Computed values

r2SCAN meta-GGA gives BaCaCu4In2 (No. 25) an average volume per atom of 21.5 Å³/atom. r2SCAN meta-GGA predicts that Hf3N4 (No. 166) has an average volume per atom of 12.0 Å³/atom. Experiment gives Hf3N4 (I-43d) a volume of 10.75 Å³/atom (diffraction). r2SCAN+D4 predicts that pilsenite (Bi4Te3) (external pressure of 1.5 GPa) has an average volume per atom of 33.8 Å³/atom. In experiments on Bi4Te3 (R-3m) at ambient pressure, the volume is 34.22 Å³/atom (diffraction). DFT-LDA predicts that In4Al3Sb6As (No. 160) has an average volume per atom of 30.5 Å³/atom. PET-OMAD-S (machine-learned potential) gives TaTe4 (No. 124) an average volume per atom of 28.8 Å³/atom. In the lab, TaTe4 (P4cc) shows a volume of 28.89 Å³/atom (diffraction). r2SCAN meta-GGA gives In7P2As2Sb3 (No. 160) (uniaxial [0001] strain of -1.2%) an average volume per atom of 30.3 Å³/atom. GGA-PBEsol gives ZnGaAlS2O2 (No. 5) (ε_biax = -1% in the (001) plane) an average volume per atom of 16.0 Å³/atom. GGA-PBEsol predicts that Ga2SSe2 (No. 109) has an average volume per atom of 27.2 Å³/atom. vdW-DF-cx gives KNa2H2F (No. 38) an average volume per atom of 16.7 Å³/atom. r2SCAN meta-GGA predicts that Zn4Se3SF4 (No. 1) has an average volume per atom of 20.7 Å³/atom. r2SCAN+D3(BJ) gives C2F4 (No. 14) (external pressure of 2 GPa) an average volume per atom of 10.8 Å³/atom. r2SCAN-L gives CsCl-type IrAl (uniaxial [001] strain of -1.5%) an average volume per atom of 13.5 Å³/atom. PET-MAD-S 1.6 (machine-learned potential) gives K4Pb2BiSb3 (No. 8) an average volume per atom of 43.2 Å³/atom. rVV10 predicts that SnTaS3Se (P3m1) has an average volume per atom of 22.6 Å³/atom. r2SCAN meta-GGA gives Au2CdSnSeSTe2 (No. 8) an average volume per atom of 29.1 Å³/atom. SevenNet-l3i5+D3(BJ) (machine-learned potential) predicts that Ba2CuNiO4 (No. 12) (ε_biax = -1% in the (001) plane) has an average volume per atom of 15.6 Å³/atom. PET-MAD-S 1.6+D3(BJ) (machine-learned potential) predicts that AlB2N3 (No. 44) has an average volume per atom of 7.2 Å³/atom. vdW-DF-cx predicts that Ba2SrPbS4 (No. 10) has an average volume per atom of 29.4 Å³/atom. DFT-LDA predicts that MgCd2HgSe4 (I-42m) (-1.2% biaxial strain in the (001) plane) has an average volume per atom of 27.1 Å³/atom. rVV10 gives SnTe (Pnma) (-2% biaxial strain in the (100) plane) an average volume per atom of 33.0 Å³/atom. When unstrained SnTe (Fm-3m) is measured, the volume is 31.11 Å³/atom (diffraction). PET-OMat-S (machine-learned potential) predicts that HfZr3CN3 (No. 25) has an average volume per atom of 12.3 Å³/atom. r2SCAN meta-GGA predicts that K3RbSeTe (No. 160) has an average volume per atom of 43.1 Å³/atom. GGA-PBEsol gives TaAl3 (No. 221) an average volume per atom of 15.6 Å³/atom. When TaAl3 (I4/mmm) is measured, the volume is 15.75 Å³/atom (293 K, diffraction). vdW-DF3-opt2 gives Pb2TeBr2 (R-3m) an average volume per atom of 34.8 Å³/atom.